PET-MAD-S 1.6 (machine-learned potential) predicts that W3Ge4Si2 in C222 (remark: without LO-TO splitting) has a highest optical phonon frequency at Γ of 386 1/cm. SevenNet-l3i5 (machine-learned potential) predicts that GaNaGe in P63/mmc, hexagonal has a Hill-averaged shear modulus GH of 12.14 GPa, a polycrystalline Young's modulus (Hill) of 32.21 GPa, an elastic constant C11 of 79.97 GPa, an elastic constant C12 of 36.54 GPa, an elastic constant C13 of 13.68 GPa and an elastic constant C33 of 31.64 GPa. LDA predicts that α-SnS in Pnma (remark: doubtful: it relaxed to a cell whose proportions differ from the given one's by over 8%) has a volume of 22.7 A^3/atom. When it is measured, the volume is 24.19 Å³/atom (diffraction). rVV10+SOC gives Li4RbCsAs2 in Pmm2, orthorhombic a CBM effective mass of 0.19 m0.